{"compound": "Ir3RhAl4", "space_group": "I4/mmm", "method": "PET-OMAD-S (machine-learned potential)", "average volume per atom [A^3/atom]": 13}
{"compound": "TiGa6AlAs8", "space_group": "P1", "system": "far pair", "method": "HISS", "remark": "doubtful", "calculated widest DOS gap near the Fermi level EF [eV]": 0.502}
{"compound": "Ca2LaAu2", "space_group": "P4/mbm", "method": "HSE06", "remark": "doubtful", "average DOS within approximately ±0.2 eV of the Fermi level [states/eV per atom]": 0.494}
{"compound": "ScTiRu6B", "space_group": "F-43m", "method": "HSE06", "remark": "doubtful: it includes the strain energy of another functional's geometry", "ΔEf [eV per atom]": -0.4}
{"compound": "Rh2Pt7", "space_group": "P-31m", "method": "PBEsol", "average DOS within approximately ±0.4 eV of the Fermi level [states/eV per atom]": 1.560}
{"compound": "Na5MoNO4", "space_group": "Cmcm", "system": "Ge substituting for N, 1 in 4", "method": "r²SCAN", "lattice parameter along the a axis [Å]": 9.787, "unit-cell edge length b [Å]": 5.967, "unit-cell parameter c [Å]": 10.62, "average distance from the dopant site to its nearest neighbor [Å]": 2.372, "ΔV/V (per-atom volumes) [%]": 3.324}
{"compound": "Zr3Ta5C8", "space_group": "Cm", "method": "r2SCAN+D3(BJ)-ATM+SOC", "average DOS within approximately ±0.4 eV of the Fermi level [states/eV per atom]": 0.263}
{"compound": "MgHg2SeTe2", "space_group": "Cm", "system": "(010) facet, 9.0 Å film", "method": "MS0", "E_vac − E_VBM [eV]": 5.5}
{"compound": "Zr2TiSiO8", "space_group": "Cmm2", "system": "Sb at the Ti position, 1 in 4", "method": "PBEsol", "net spin magnetic moment per cell [μ_B]": 1, "largest local spin magnetic moment μ_spin [μ_B]": 0.443}
{"compound": "Ba4Sr2N3H3", "space_group": "C2/m", "method": "HSE06", "mass density [g/cm³]": 4.876, "average nearest-neighbor distance ⟨dNN⟩ [Å]": 2.678, "lattice parameter along the a axis [Å]": 6.644, "unit-cell edge length b [Å]": 11.61, "unit-cell parameter c [Å]": 6.797, "lattice parameter β (conventional cell) [deg]": 90.83}
{"compound": "TaVO5", "space_group": "Pnma", "system": "Mo substituting for V, 1 in 4", "method": "r²SCAN", "substitutional energy [eV]": 2.1}
{"compound": "NaCaTa2N4", "space_group": "P2/m", "method": "HSE06", "calculated Eg [eV]": 0.0}
{"compound": "Sc6InS4", "space_group": "P21/m", "system": "neutral missing Sc atom (6-fold site), 44-atom cell", "method": "BEEF-vdW", "average DOS within approximately ±0.4 eV of the Fermi level [states/eV per atom]": 0.575}
{"compound": "ordered Rb0.5K0.5Cl", "space_group": "Fm-3m", "system": "(110) facet, 8.1 Å film", "method": "PET-OMAD-S+D3(BJ) (machine-learned potential)", "surface formation energy [J/m²]": 0.4}
{"compound": "Ca2Pt3InGa4", "space_group": "C222", "system": "Ge at the Ga position (site 1 of 3), 1 in 12", "method": "r²SCAN", "substitutional energy [eV]": 0.3}
{"compound": "In4GaN5", "space_group": "Imm2", "method": "PET-OMAD-S+D3(BJ) (machine-learned potential)", "average volume per atom [A^3/atom]": 14}
{"compound": "ordered YAs0.5P0.25Sb0.25", "space_group": "Cmmm", "method": "MS-B86bl", "remark": "doubtful: it includes the strain energy of another functional's geometry", "ΔEf [eV per atom]": -1.5}
{"compound": "GdNbO4", "space_group": "C2/c", "system": "P substituting for O (3-fold site), 1 in 16", "measured": "undoped GdNbO4 (monoclinic fergusonite, C2/c): band gap = 4.93 eV (powder, UV-vis diffuse reflectance)", "method": "r2SCAN50", "remark": "doubtful", "calculated widest DOS gap near the Fermi level EF [eV]": 4.194}
{"compound": "Ni2Au3CuSn6", "space_group": "P-31m", "system": "Li at the Au position (next to 2 Ni and 6 Sn), 1 in 9", "method": "r²SCAN", "lattice parameter along the a axis [Å]": 7.176, "unit-cell parameter c [Å]": 5.331, "avg. dopant–NN distance (8 neighbors) [Å]": 2.795, "ΔV/V (per-atom volumes) [%]": -0.347}
{"compound": "Cs3Rb2I5", "space_group": "C2/m", "system": "(100) surface, 22.9 Å film", "method": "HSE06", "electron affinity [eV]": 1.7}
{"compound": "HfMoSb4", "space_group": "Cm", "system": "(010) surface, 9.0 Å film", "method": "r²SCAN", "calculated Eg [eV]": 0.0}
{"compound": "IrNi3Si2", "space_group": "Pmc21", "system": "Cu at the Ni position (next to 8 Ni and 5 Si), 1 in 12", "method": "r2SCAN+rVV10", "average DOS within approximately ±0.4 eV of the Fermi level [states/eV per atom]": 0.263}
{"compound": "Sc3Rh4Ga", "space_group": "R-3m", "system": "Cd at the Ga position, 1 in 4", "method": "MACE-MPA-0 (machine-learned potential)", "substitutional energy [eV]": 1.1}
{"compound": "SrLa2P", "space_group": "R3m", "method": "PBEsol", "remark": "without LO-TO splitting", "highest phonon wavenumber at q = 0 (without LO–TO splitting) [cm-1]": 277}